* RbCrSe2O8 in P-3, at the lattice parameters of RbCrS2O8: HSE06 hybrid DFT conduction-band effective mass 2.79 m_e
* In2Ga3P5 in Imm2: HSE06 hybrid DFT theoretical smallest direct gap 1.918 eV, directionally averaged hole effective mass (harmonic mean) 0.252 m_e; vs observed: Ga0.6In0.4P (alloy, F-43m): band gap 1.85 eV (approximate; 30-35 nm film made by In ion implantation of GaP(111) and annealing)
* HfCo4Ge6 in I-42m: r2SCAN meta-GGA cell volume per atom 14.6 Å³ per atom
* Fe2Co3Pt in P-3m1, [0001] axis strained uniaxially by -1.2%: EAM (force field) energy relative to the unstrained structure 1.739 meV atom⁻¹, applied uniaxial stress (σ > 0 for tension) -4.154 GPa
* Nb7W in I4/mmm: HSE06 hybrid DFT ΔEf -0.01 eV per atom
* ZrCrSi4C6 in Pmm2, -1% uniaxial strain along [001]: SCAN DOS near EF (about ±0.4 eV) 0.135 states/eV per atom, spin polarization near EF 61.39 %, highest spin moment of any atom 2.090 μB
* BaCr2O5 in Pmmn, +4.5% strain along [001], no Poisson relaxation: r²SCAN+rVV10 energy relative to the unstrained structure 5.397 meV atom⁻¹, applied uniaxial stress (σ > 0 for tension) 2.791 GPa
* Ga3N2As in R32: DFT-LDA theoretical smallest direct gap 1.747 eV
* LaNiNb2O7Cl in P4/mmm: r2SCAN meta-GGA highest spin moment of any atom 1.708 μB
* Fe4Rh in I4/m: PET-OMat-S (machine-learned potential) C44 106.1 GPa, Poisson's ratio (Voigt–Reuss–Hill average) 0.280, polycrystalline P-wave velocity 5.452 km s⁻¹, aggregate shear-wave velocity VS 3.013 km s⁻¹, Debye temperature from elastic wave velocities 431.8 K
* Co6PtPd in P4/mmm, [110] axis strained uniaxially by +3.6%: GGA-PBEsol strain averaged over the two transverse directions -1.010 %
* Sc2Co3Ir3B4 in P6/mmm: CHGNet 0.3.0 (machine-learned potential) cell volume per atom 11.7 Å³ per atom
* KIrAu3C6N6 in P312: GGA-PBEsol DOS near EF (about ±0.4 eV) 0.214 states/eV per atom
* KAu2P in I-42d, +0.75% biaxial strain in the (001) plane: TPSS (remark: doubtful) directionally averaged hole effective mass (harmonic mean) 0.264 m_e, energy relative to the unstrained structure 0.218 meV atom⁻¹, average in-plane stress (tensile positive) 0.169 GPa
* Ta3B2 in P4/mbm, [100] axis strained uniaxially by +0.5%: MACE-MPA-0 (machine-learned potential) cell volume per atom 12.7 Å³ per atom
* TaW2 in P6_3/mmc: r²SCAN+SOC DOS near EF (about ±0.4 eV) 0.723 states/eV per atom
* SrCoGaO6 in P-31c: r²SCAN-L net magnetization 0.44 μB per atom
* La3Tl in Pm-3m: GGA-PBEsol DOS near EF (about ±0.2 eV) 1.411 states/eV per atom, average vF 2.957 10⁵ m/s
* LaCr2Si2 in I4/mmm, [110] axis strained uniaxially by -1.6%: PBEsol+DMFT maximum long-time d-shell magnetic moment in the paramagnetic phase 2.166 μB, largest instantaneous d-shell moment m_inst 2.868 μB
* ZrSeHBr in R3m: GW (G0W0@HSE06) theoretical smallest direct gap 3.172 eV
* Ti2CrCoPt2Al2 in Pmmm, +1.5% uniaxial strain along [100], other dimensions held: PBEsol+DMFT theoretical band gap 0.00 eV
* C3H5N5 in P2_1/c, P = 2 GPa: r²SCAN+D3(BJ) cell volume per atom 7.9 Å³ per atom; vs observed: C3H5N5 (P21/c) at ambient pressure: volume 9.31 Å³/atom (295 K, diffraction)
* Ta3TiC2Pb2 in P3m1: HSEsol theoretical band gap 0.00 eV
* MnCo2Al3 in P4/mmm: r2SCAN meta-GGA (remark: doubtful) orbital moment of the most magnetic element 0.018 μB